Simulation summary

ordered ZrTa1.5Nb1.5O6 (P1, #1)
functional: MS1
ΔEf: -2.73 eV/atom

Cr3Si-type Nb3Rh, +2% (111) biaxial strain, out-of-plane dimension fixed
functional: DFT-PBEsol
mean density of states in a window of roughly ±0.2 eV centred on EF: 0.788 states/eV per atom
strain energy: 19.00 meV atom⁻¹
average in-plane normal stress (+ tensile, − compressive): 8.745 GPa

Sc4AsTe3 (Cmmm)
functional: PET-OMAD-S (machine-learned potential)
arithmetic mean of the Voigt and Reuss shear moduli: 41.48 GPa
VRH Young's modulus: 104.5 GPa
ν (Hill average): 0.259
longitudinal wave velocity of the polycrystalline aggregate: 4.732 km/s
shear sound speed (polycrystalline): 2.699 km/s
ΘD (elastic): 312.9 K

bismuth selenochloride (P63mc, #186)
functional: HSE06+D3
calculated bandgap: 2.02 eV

GaB2NAs2 (P3m1, #156), P = 6 GPa
functional: DFT-r2SCAN
remark: without LO-TO splitting
highest-frequency Γ mode without LO–TO splitting: 932 cm^-1

CdSc2Se4 (cadmium scandium selenide) (P-42m, #111), at the lattice parameters of CdGa2Se4
functional: DFT-PBEsol
minimum optical phonon frequency ω_min at the Γ point (imaginary modes negative): 31.36 cm^-1
average electronic part of the relative permittivity: 7.617
isotropically averaged refractive index n(λ → ∞): 2.760
birefringence Δn (ne − no): -0.009

anatase (titanium dioxide)
functional: r2SCAN+D3(BJ)
remark: without LO-TO splitting
highest-frequency Γ mode without LO–TO splitting: 637 cm^-1
expt.: highest zone-centre phonon = 639 cm⁻¹ (anatase, powder, Raman)

Cu2Al2SeS3 (C2)
functional: DFT-HSE06
calculated bandgap: 2.86 eV